Calculated properties

| Crystal | Space group | System | Theory | Remark | Result | expt. |
|---|---|---|---|---|---|---|
| Nb₈WTa | P1̄ | - | BEEF-vdW | - | volume 18 Å³/atom | - |
| Sc₃LuB₈ | P6/mmm | - | r2SCAN+SOC | - | density of states within about 0.4 eV of the Fermi level 0.270 states/eV per atom; energy of mixing from ScB2 and LuB2 in the P6/mmm structure 5.912 meV/atom | - |
| ZnBeSi₂Sb₂P₂ | C2 | - | AK13 | - | mean electron mass 0.51 m_e | - |
| Co₂RuGeSi₂ | P4mm | - | r2SCAN meta-GGA | - | density of states within about 0.2 eV of the Fermi level 0.218 states/eV per atom; spin polarisation near the Fermi level 9.23 %; largest spin moment on one atom 0.985 μB | - |
| AlRuSr₂O₆ | Fm3̄m | ε_biax = +1.5% in the (001) plane | HSE12s | not the ground state; without LO-TO splitting | top optical phonon 851 cm-1 | - |
| La4NiPt3Bi4 | P-43m | - | HISS+SOC | - | volume 27 Å³/atom | - |
| V₃HfP₂ | I4mm | - | HSE06 hybrid DFT | - | elastic constant C33 384.6 GPa; elastic constant C44 108.6 GPa; Poisson's ratio (Hill average) 0.321 | - |
| CuAgAuPd | I4̄m2 | - | r2SCAN meta-GGA | - | density of states within about 0.2 eV of the Fermi level 0.275 states/eV per atom; mean Fermi velocity 9.839 10⁵ m/s | - |
| Pt₂TiS₂Se₄ | Cm | - | rVV10 | - | calculated smallest direct gap 0.391 eV | - |
| 2H-NbS₂ | P6₃/mmc | uniaxial [112̄0] strain of +1% | DFT-LDA | - | lowest optical phonon at the zone centre (negative if imaginary) 41.61 cm⁻¹ | - |
| perovskite SrGeO₃ | - | - | HSE06 hybrid DFT | - | density 6.319 g/cm³; mean distance to the nearest neighbour 2.056 Å; lattice constant a 3.797 Å; mean distance from the Ge site to its 3 nearest neighbours 1.898 Å | SrGeO3 (triclinic, P-1): density = 4.47 g/cm³ (direct density measurement) |
| CuLaP₂ | I4̄m2 | - | HSE06 hybrid DFT | - | density of states within about 0.2 eV of the Fermi level 0.158 states/eV per atom; mean Fermi velocity 6.180 10⁵ m/s | - |
| ZrCd₆O₈ | Fm3̄m | - | MACE-MPA-0 (machine-learned potential) | - | bulk modulus 109 GPa | - |
| ZnLiCsSe₂ | I4̄m2 | - | HLE17 | - | hole mass (harmonic mean over directions) 0.883 m_e | - |
| HfCu₂Ba₂S₅ | C2/m | - | r2SCAN meta-GGA | - | mean electron mass 0.48 m_e | - |
| Pt₃Ru₃W₂ | P6̄m2 | - | SOGGA | - | volume 14 Å³/atom | - |
| Sn₂TiO₆ | P3̄1m | - | r2SCANh | - | calculated smallest direct gap 3.874 eV | - |
| LiNbO3-type ZnSnO3 | R3c | +3% biaxial strain in the (11-20) plane, other dimensions held | PET-OMAD-S+D3(BJ) (machine-learned potential) | - | energy relative to the unstrained cell 23.50 meV/atom; mean in-plane stress, positive in tension 10.53 GPa | - |
| osbornite (TiN) | - | - | WC | - | calculated band gap 0.0 eV | band gap = 0 eV (rock-salt (B1), a metal, no gap) |
| SrCa5P3At3 | Cm | at 4.5 GPa | HSE06 hybrid DFT | - | calculated smallest direct gap 2.534 eV | - |
| TaAlO₄ | I4₁md | - | r2SCAN meta-GGA | - | volume 10 Å³/atom | TaAlO4 (C2/m): volume = 11.73 Å³/atom (diffraction) |
| CdI2-type SiS₂ | P3̄m1 | uniaxial [112̄0] strain of +1.5% | r2SCAN+D3(BJ) | - | energy relative to the unstrained cell 2.437 meV/atom; uniaxial stress, positive in tension 2.908 GPa | - |
| wurtzite BeS | P63mc | at 3 GPa | HSE06 hybrid DFT | - | calculated smallest direct gap 6.286 eV | - |
| Ca2PdO4 | Cmmm | - | r2SCAN meta-GGA | - | static permittivity 10 | - |